formula & symmetry & system & functional & remark & top zone-centre optical mode [cm⁻¹] & lab value \\
\hline
Sc2SSe2 & R-3m & - & HSE06+D3 & without LO-TO splitting & 320 & - \\
AlTaO$_{4}$ (aluminum tantalate) & C2/m & in the GaTaO$_{4}$ lattice & r²SCAN & without LO-TO splitting & 890 & - \\
NaBaAlH6 & F-43m & - & PBEsol & without LO-TO splitting & 1480 & - \\
Al$_{3}$As$_{2}$Sb & Imm2 & - & r²SCAN & without LO-TO splitting & 354 & - \\
CdAlPSe & R3m & - & LDA & without LO-TO splitting & 412 & - \\
TaPt$_{2}$ & Cmcm & +1.5% [100] uniaxial strain & HSE06 & without LO-TO splitting & 179 & - \\
Pt$_{3}$Rh & Pm$\bar{3}$m & pressure: 4 GPa & vdW-DF-C09 & without LO-TO splitting & 223 & - \\
Rh2Cu3 & R-3m & - & MACE-MPA-0 (machine-learned potential) & without LO-TO splitting & 316 & - \\
SrGeNb$_{2}$O$_{8}$ & C2/m & -3% equibiaxial strain in (001) & PET-OMAD-S (machine-learned potential) & without LO-TO splitting & 894 & - \\
LiScSn$_{2}$O$_{6}$ & R3 & -1.2% [0001] uniaxial strain & PET-OMat-S (machine-learned potential) & without LO-TO splitting & 651 & - \\
Ti2TaMo3 & Cmmm & +2% uniaxial strain along [100], other dimensions held & r²SCAN & without LO-TO splitting & 248 & - \\
VWCuPt & Pmmm & - & HSE12s & without LO-TO splitting & 254 & - \\
BaMnZnF$_{6}$ & P312 & - & r²SCAN & without LO-TO splitting & 428 & - \\
VW$_{3}$ & P4/mmm & - & HSE06 & without LO-TO splitting & 305 & - \\
Mo$_{2}$RuNi & I4/mmm & - & PET-OMat-S (machine-learned potential) & without LO-TO splitting & 238 & - \\
Mg$_{3}$Ga & Pm$\bar{3}$m & - & r²SCAN & without LO-TO splitting & 286 & - \\
hexagonal-diamond germanium & - & +2.4% equibiaxial strain in (11$\bar{2}$0) & optB88-vdW & without LO-TO splitting & 262 & unstrained Ge (4-layer polytype, P63/mmc): highest zone-centre phonon 299 cm⁻¹ (powder, Raman) \\
LiYTe$_{2}$ & R$\bar{3}$m & - & PBEsol & without LO-TO splitting & 226 & - \\
Sn5C3Ge2 & I-4m2 & - & r²SCAN & without LO-TO splitting & 532 & - \\
Pd$_{7}$Sn & Fm$\bar{3}$m & - & r²SCAN & without LO-TO splitting & 219 & - \\
AuLi$_{4}$ & I4/mmm & in the AuMg$_{4}$ lattice & PET-MAD-S 1.6 (machine-learned potential) & doubtful: it relaxed to a cell whose proportions differ from the given one's by over 8%; without LO-TO splitting & 382 & - \\
Bi2O2Te & I4/mmm & - & MACE-MPA-0 (machine-learned potential) & without LO-TO splitting & 398 & - \\
SiH$_{3}$I & Pmn2$_{1}$ & pressure: 4.5 GPa & HSE06+D3 & without LO-TO splitting & 2304 & - \\
Heusler YAu$_{2}$In & Fm$\bar{3}$m & - & HISS & without LO-TO splitting & 158 & - \\